Within DFT (PBE), hexagonal diamond elemental tin is found to have a B_0 of 36 GPa. In experiments on Sn (I41/amd), the bulk modulus is 52.9 GPa.

Within PET-OMat-S (machine-learned potential), Mg3FeTe4 in P-4m2 is found to have a B_0 of 37 GPa.

SnGe11 in P3m1 was studied in r2SCAN meta-GGA, where its B_0 equals 66 GPa.

CuZn2O3 in Imm2 was studied in SevenNet-l3i5 (machine-learned potential), where its B_0 equals 124 GPa.

Within r2SCAN meta-GGA, Ni in Fm-3m is found to have a B_0 of 218 GPa. Experimentally, it has a bulk modulus of 190 GPa (polycrystal, 300 K).

Within SevenNet-l3i5 (machine-learned potential), In2GaAlS6 in P-6m2 is found to have a B_0 of 75 GPa.

Within SevenNet-0 (machine-learned potential), Zr2V2WMo in C2/m is found to have a B_0 of 169 GPa.

Pb3S2Se in P-3m1 was studied in MACE-MPA-0 (machine-learned potential), where its B_0 equals 47 GPa.

HfO2 in P42/nmc was studied in DFT (PBEsol), where its B_0 equals 207 GPa. Experiment gives HfO2 (PbCl2 type, Pnma) a bulk modulus of 340 GPa.

Within SevenNet-l3i5 (machine-learned potential), NaCl-type lanthanum monosulphide is found to have a B_0 of 83 GPa. Measurements on it find a bulk modulus of 89 GPa.

fcc palladium was studied in r2SCAN meta-GGA, where its B_0 equals 187 GPa. Experimentally, it has a bulk modulus of 190.9 GPa (fcc).

Within MACE-MPA-0+D3(BJ) (machine-learned potential), ordered Sn0.5Si0.5O2 in I-4 (constrained to the GeSiO4 lattice) is found to have a B_0 of 24 GPa.

elemental sulfur in P3221 was studied in PET-MAD-S 1.6 (machine-learned potential) (remark: doubtful: it relaxed to a cell whose proportions differ from the given one's by over 8%), where its B_0 equals 10 GPa. Experiment gives S (orthorhombic, Fddd) a bulk modulus of 7.7 GPa.

KNiO2 in I-42d was studied in PET-OMat-S (machine-learned potential), where its B_0 equals 54 GPa.

Within DFT-LDA, cubic strontium titanium trioxide is found to have a B_0 of 201 GPa. When SrTiO3 (Pm-3m) is measured, the bulk modulus is 179 GPa.

NbIr3 in Pm-3m (at 7.5 GPa) was studied in PET-OMAD-S (machine-learned potential), where its B_0 equals 336 GPa.

V5CN4 in I4/m was studied in PET-OMat-S (machine-learned potential), where its B_0 equals 296 GPa.

Within EAM (force field), L12 Ni3Pt in Pm-3m is found to have a B_0 of 211 GPa.

PbBiO2Cl in Cmcm was studied in DFT-LDA, where its B_0 equals 62 GPa. Measurements on PbBiO2Cl (tetragonal Sillen X, I4/mmm) find a bulk modulus of 56 GPa (powder, 300 K, high-pressure synchrotron XRD).

HfNb3O8 in R-3m was studied in MACE-MPA-0 (machine-learned potential), where its B_0 equals 280 GPa.

Bi2ScAlO6 in P-6m2 was studied in SevenNet-0 (machine-learned potential), where its B_0 equals 151 GPa.

Within PET-OMat-S (machine-learned potential), ZrMnNi2 in Amm2 is found to have a B_0 of 126 GPa.

CuPt-ordered Ga2PAs in R3m was studied in PET-OMat-S+D3(BJ) (machine-learned potential), where its B_0 equals 75 GPa.

β-germanium(II) telluride was studied in r2SCAN meta-GGA, where its B_0 equals 53 GPa. When GeTe (R3m) is measured, the bulk modulus is 49.9 GPa.

ordered In0.5Al1.5O3 in R3 was studied in SevenNet-0 (machine-learned potential), where its B_0 equals 194 GPa.

Within PET-OMAD-S (machine-learned potential), Li2SnMoO6 in R3 is found to have a B_0 of 124 GPa.

LiVSe2 in R-3m was studied in PET-OMat-S (machine-learned potential), where its B_0 equals 49 GPa.

Within MACE-MPA-0 (machine-learned potential), Sr2RuNbO6 in P4/mmm is found to have a B_0 of 153 GPa.

Within MACE-MPA-0 (machine-learned potential), RhCo2 in C2/m is found to have a B_0 of 212 GPa.

Within MACE-MPA-0 (machine-learned potential), NiMo3 in P2/m is found to have a B_0 of 245 GPa.

Within CHGNet 0.3.0 (machine-learned potential), Mn3SeO6 in R-3 is found to have a B_0 of 127 GPa.

AuGa2 in Fm-3m was studied in DFT (PBE), where its B_0 equals 71 GPa.